Simulation summary

crystal	space group	system	measured	method	remark	net spin moment [μB per atom]
orthorhombic FeCo3Ge	Cmcm	(001) surface plane, 5.9 Å thick film	-	MS-B86bl	-	1.54
trigonal Mn2Fe3Al4	P-3m1	(10-10) surface plane, 7.1 Å thick film	-	r2SCAN	-	1.33
AgFeO2	C2/c	(001) surface, 5.0 Å film	-	PBEsol	-	0.75
Mn5Fe2Ni3	P4/mmm	-	-	r2SCAN	doubtful: it relaxed to a cell whose proportions differ from the given one's by over 8%	2.66
orthorhombic Co3Si	Cmcm	(001) surface plane, 7.3 Å thick film	-	r2SCAN	-	1.13
hexagonal Ni7Cu2	P-62m	(10-10) surface plane, 17.6 Å thick film	-	PBEsol	-	0.44
tetragonal chromium monosilicide	P4/nmm	(100) surface plane, 10.5 Å thick film	-	r2SCAN	doubtful	0.36
rhombohedral Ti3In2	R-3m	-	-	r2SCAN	-	0.33
monoclinic ZrVSe4	P2/m	ultrathin sheet, 1L	-	r²SCAN+D3(BJ)	-	0.19
Co2NiCu2	I4mm	-	-	vdW-DF-cx	-	0.75
trirutile nickel tantalate	-	(001) surface plane, 9.0 Å thick film	-	HSEsol	-	0.22
orthorhombic CrIr5	Cmmm	-	-	r2SCAN	-	0.18
Ti4IrCu	-	slab cut parallel to the (110) plane, about 8 Å thick, with silver in place of the outermost copper	-	r2SCAN	-	0.33
cubic FeCo2Ge	Fm-3m	-	saturation moment per atom 1.385 μB (full-Heusler)	MS2	-	1.47
tetragonal CoPt3	I4/mmm	(100) surface plane, 5.7 Å thick film	-	WC	-	0.74
monoclinic VPtS2Se2	C2/m	ultrathin sheet, 1L	-	HSE06+D3(BJ)	-	0.17
tetragonal FePd2Au	P4/mmm	(110) surface plane, 5.9 Å thick film	-	rMS-RPBEl	-	1.00
orthorhombic Rb2RhCo2S4	Fmmm	(110) surface plane, 4.9 Å thick film	-	r²SCAN+rVV10	-	0.56
orthorhombic MnCo3B2	Fmm2	(110) surface plane, 7.2 Å thick film	-	HSE03	-	1.33
hexagonal IrCo	P-6m2	(11-20) surface plane, 6.6 Å thick film	-	r2SCAN	-	1.37
tetragonal MnFe3	P4/mmm	-	-	PBEsol	-	1.80
trigonal Mn3Rh2Pt	P-3m1	(10-10) surface plane, 11.1 Å thick film	-	vdW-DF2	-	2.14
tetragonal europium dicarbide	I4/mmm	(100) surface plane, 9.5 Å thick film	-	HISS	-	2.29
orthorhombic AgSnCrSe3	Cmcm	-	-	HSE06	-	0.50
CoCu4	-	slab cut parallel to the (0001) plane, film thickness ~10 Å, {111}-oriented with respect to the parent cubic axes	-	LDA (VWN)	-	0.28
trigonal FeNiTe	P-3m1	-	-	r²SCAN+rVV10	doubtful: differences from other cells or methods may come from unequal k-meshes, smearings or other settings	1.09
rhombohedral CoNiCu2	R-3m	(11-20) surface plane, 3.7 Å thick film	-	r2SCAN	-	0.63
Co4Fe4PdPt3Ni4	C2/m	-	-	HSE06	-	1.60
hexagonal ErAuSn	P6_3mc	(10-10) surface plane, 4.0 Å thick film	-	PBEsol	-	0.83
tetragonal MoFe4	I4/mmm	-	-	TASK	doubtful	2.01
trigonal KFeMo2O8	P-3m1	-	-	vdW-DF2	-	0.42
orthorhombic FeRh2Al8	Immm	(001) surface plane, 10.7 Å thick film	-	r²SCAN+rVV10	not the ground state	0.09